Calculated properties

Compound & Space group & Case & Functional & Remark & Result & measured \\
\hline
ZrSnO4 & Cmmm, no. 65 & - & r²SCAN & - & mass density 6.037 g/cm^3; average nearest-neighbour interatomic distance 2.077 angstrom; cell length a 6.804 angstrom; lattice parameter b 6.872 angstrom; c 3.223 angstrom; shortest Sn–X distance (X any atom) 2.066 angstrom & - \\
Mg2GeSiAs4 & I-4 & on the lattice of Mg2SnSiAs4 & CAM-B3LYP & - & lowest optical phonon frequency at Γ (imaginary shown as negative) 100.3 cm-1 & - \\
ZnS & P3m1 & - & evGW0@PBEsol & - & calculated direct band gap 3.524 eV & ZnS (cubic, F-43m): band gap = 3.68 eV (298 K) \\
TlGaF4 & P4/mmm, no. 123 & - & GGA-PBEsol & - & enthalpy of formation -2.3 eV per atom & - \\
NiCuSb2 & P-3m1 & - & GAM & - & volume per atom 19 A^3/atom & volume = 18.26 Å³/atom (diffraction) \\
CsSrScI6 & P312, no. 149 & - & r²SCAN & - & calculated direct band gap 2.983 eV & - \\
BaSr2Pb3S6 & C2/m, no. 12 & - & MS0 & - & calculated band gap Eg 2.2 eV & - \\
Cd4BeTe5 & Imm2 & - & GGA-PBEsol & - & B0 44 GPa & - \\
RbKNa2SeS & Imm2, no. 44 & - & DD-r²SCANH & - & calculated direct band gap 4.435 eV & - \\
NaLi3Te2 & P-4m2, no. 115 & - & r²SCAN & - & volume per atom 25 A^3/atom & - \\
CoNi2 & I4/mmm, no. 139 & (001) plane strained biaxially by -0.5% & EAM (force field) & - & lowest optical phonon frequency at Γ (imaginary shown as negative) 140.8 cm-1 & - \\
Al6P3As2Sb & P3m1, no. 156 & using the Ga6P3As2Sb cell parameters & SCAN0 & - & calculated direct band gap 2.112 eV & - \\
InAl2PAs2 & P3m1, no. 156 & +2% uniaxial strain parallel to [0001] & r²SCAN & - & average Poisson strain -0.405 % & - \\
LiGaSeS & I212121, no. 24 & (001) plane strained biaxially by +1.5% & r²SCAN & - & strain component in the direction normal to (001) -1.886 % & - \\
CoPtMn & Imm2, no. 44 & - & GGA-PBEsol & doubtful & Hill-averaged Poisson ratio 0.222; longitudinal sound speed in the polycrystalline material 5.072 km s⁻¹; transverse acoustic velocity vT in polycrystalline form 3.031 km s⁻¹; Debye temperature derived from elastic moduli 433.2 K & - \\
magnesium germanium nitride & R-3m, no. 166 & -0.5% uniaxial strain parallel to [11-20] & GGA-PBEsol & - & average Poisson strain 0.095 % & - \\
Pt5AlP & P4/mmm, no. 123 & - & OFR2 & - & volume per atom 15 A^3/atom & - \\
BeHg6Te7 & R3m, no. 160 & - & GGA-PBEsol & - & B0 43 GPa & - \\
gallium orthoniobate & I-4m2, no. 119 & - & r²SCAN & - & calculated band gap Eg 2.2 eV & - \\
CsKLi2O2 & Cm & on the lattice of CsKIn2O2 & DD-r²SCANH & - & calculated direct band gap 3.998 eV & - \\
Cu2Sb-type manganese aluminum germanide & P4/nmm, no. 129 & - & PBEsol+DMFT & - & maximum long-time d-shell magnetic moment in the paramagnetic phase 2.121 μB; largest instantaneous d-electron local moment 2.690 μB & - \\
InGa2AlSb4 & P-42m, no. 111 & (001) plane strained biaxially by +1% & optB88-vdW & - & volume per atom 32 A^3/atom & - \\
BaTeSe2 & P4mm, no. 99 & (001) plane strained biaxially by +2% & r²SCAN & - & cell length a 5.521 angstrom; c 4.320 angstrom; mass density 5.331 g/cm^3; average nearest-neighbour interatomic distance 2.997 angstrom; minimum distance from Se to its nearest neighbors 2.833 angstrom; maximum first-shell bond length around selenium 2.833 angstrom & - \\
Rh2Ni & Immm, no. 71 & - & vdW-DF-cx & - & volume per atom 13 A^3/atom & - \\